cubic MgO2; HSE06; theoretical band gap 6.3 eV [experiment: MgO2 (Pa-3): optical gap 4.41 eV (nanostructure, UV-Vis absorption)]
V15CoC8 [Cm], dilute Co solute; r2SCAN; heat of solution of the dopant 1.44 eV; heat of solution of the dopant at saturation 1.47 eV; change of volume by one atom of the dopant -2.3 Å³; binding energy of the dopant with a vacancy 0.88 eV
Ni2TiIn [Fm-3m, #225]; PBEsol; density 8.46 g/cm³; energy above competing phases 24 meV/atom; states at Fermi level 0.91 per eV per atom
zinc-blende HgSe [F-43m], (100) surface; r2SCAN+rVV10; surface energy 0.2 J/m²
ScInTe3 [R3m, #160]; r2SCAN; formation energy -0.9 eV per atom
Ca2PO3N [Pnma, #62], (010) facet; r2SCAN+rVV10; surface energy 1.2 J/m²
Mn5Rh [Cmmm, #65]; r2SCAN; surface energy of the lowest termination of the easiest face 1.85 J/m²; work function of the lowest termination of the easiest face 4.39 eV
V2Cu3Sb4 [P6_3/mmc, #194]; r2SCAN; bulk modulus 97 GPa
LaNiSn2 [Cmcm, #63], (131) facet; r2SCAN (remark: on (131), next to La and Ni); energy of H2's fragments side by side in r2SCAN -0.29 eV
Mn5GeSi2 [Amm2]; r2SCAN+rVV10; bulk modulus 146 GPa
Zn2Co3O8 [P6_3mc, #186]; r2SCAN; bulk modulus 180 GPa
Cu16OsMo7O32 [P1, #1]; r2SCAN (remark: the magnetic order is undecided); largest atomic moment 0.60 μB; magnetisation 0.03 T